Calculated properties

KNaAuSb [Pmmn] was studied in r²SCAN+rVV10 with independent particles and HSE06's gap, where its difference in optical absorption threshold between polarizations equals 0.34 eV, its ε∞ (IPA) equals 9.86, its theoretical maximum solar cell efficiency for a film 30 nm thick equals 14.0 % and its optical absorption coefficient α at 589 nm equals 23.15 per μm.
NbMoO4 [#113] was studied in r²SCAN+U, where its density equals 5.83 g/cm3 and its E_hull (compound itself excluded from the hull) equals -51 meV atom⁻¹.
pyrochlore thallium niobate(211) was studied in r2SCAN, where its surface energy equals 0.63 J/m2.
Within r2SCAN, Pd2Be3B [#194] is found to have a total magnetic moment per atom of 0.00 μ_B/atom.
PrRe2SiC [Cmcm] was studied in r2SCAN, where its density equals 11.38 g/cm3, its E_hull (compound itself excluded from the hull) equals -30 meV atom⁻¹ and its electronic density of states at the Fermi level N(EF) equals 0.47 per eV per atom.
half-Heusler NbIrGe was studied in HSE06, where its enthalpy of formation equals -0.82 eV per atom.
Within r²SCAN+rVV10, W2Si3As3Se4 [P-6] is found to have an enthalpy of formation of -0.33 eV per atom.
HfBi [#198] was studied in r²SCAN, intrinsic part, bands filled at 300 K, where its σSH (r2SCAN, spin ∥ spin current) equals 178 ħ/e S/cm and its spin Hall conductivity σSH from the r2SCAN meta-GGA equals -772 ħ/e S/cm.
cubic BAs [F-43m] was studied in r2SCAN, where its average volume per atom equals 13.7 A^3/atom. In the lab, it shows a volume of 13.63 Å³/atom (diffraction).
BaLa4Si3O13 [P-6] was studied in r2SCAN, where its modulus of rigidity equals 54 GPa and its E-modulus equals 141 GPa.
LiWOsGa [#216] was studied in r2SCAN, where its enthalpy of formation equals -0.19 eV per atom.
K4MgP14 [#2] was studied in LAK, where its enthalpy of formation equals -0.46 eV per atom.
Within r²SCAN+rVV10, CdZn(CN2)2 [#122] is found to have an average volume per atom of 14.5 A^3/atom.
BeSiSb2 [#33] was studied in PBEsol, with the gap widened to HSE06's, where its high-frequency dielectric constant with the band gap corrected to the HSE06 value equals 11.6 and its static dielectric constant with the band gap corrected to the HSE06 value equals 11.9.
Within r2SCAN, HfTiPt4Zn2 [#123] is found to have a density of 15.46 g/cm3, an E_hull (compound itself excluded from the hull) of 12 meV atom⁻¹, an E_coh of 5.53 eV per atom and an electronic density of states at the Fermi level N(EF) of 0.13 per eV per atom.
Within r2SCAN, Dy4MgAl3B16 [Pmm2] is found to have an enthalpy of formation of -0.54 eV per atom.
Cu2CdGeO4 [#10] was studied in HSE06+D3, where its average volume per atom equals 12.0 A^3/atom.
Within phonons alone in PBEsol, at 300 K, CsPt9CuSiAs2 [#38] is found to have an electron MFP at 300 K of 6.5 nm.
Tb4Sc3Se7 [#166] was studied in anisotropic Eliashberg theory in r²SCAN, where its anisotropic Eliashberg Tc (r2SCAN) equals 7.3 K.
Within r2SCAN, Hf2TlC MAX phase is found to have an average volume per atom of 17.8 A^3/atom.
Ag2NOF7 [P1] was studied in BSE on r²SCAN, where its linear dichroism at the O 1s absorption edge equals 14.72 Mb and its BSE depth of the lowest-energy O K-edge XAS peak below the CBM equals 4.8 eV.
PbSnS2 [#26] (temperature: 600, bands: hse06, carriers: electrons, doping: 19) was studied in strained cells' levels (r²SCAN, without spin-orbit coupling), where its electron deformation potential equals 1.7 eV.
Cu3MoO6 [#205] (temperature: 300) was studied in Boltzmann equation in PET-OMat, on a structure that the potential relaxed and DFT didn't, where its direction-averaged lattice thermal conductivity at 300 K from the phonon BTE with a machine-learning interatomic potential equals 1.87 W/m·K, its BTE-calculated κ_latt in the direction of easiest heat flow at 300 K (ML interatomic potential) equals 1.87 W/m·K, its LTC in the most thermally resistive direction at 300 K from the phonon Boltzmann equation with MLIP force constants equals 1.87 W/m·K, its max-to-min anisotropy ratio of the phonon thermal conductivity at 300 K from BTE calculations with a machine-learned force field equals 1.00, its mean phonon thermal conductivity κph at 300 K for isotopically pure material (Boltzmann transport, machine-learned force field) equals 1.87 W/m·K and its average phonon linewidth as a percentage of frequency at 300 K from a BTE calculation with a machine learning potential (MLP) equals 4.93 %.
TiNb2Cu [#129] was studied in r2SCAN, where its density equals 7.65 g/cm3, its E_hull (compound itself excluded from the hull) equals 23 meV atom⁻¹, its E_coh equals 5.41 eV per atom and its electronic density of states at the Fermi level N(EF) equals 1.00 per eV per atom.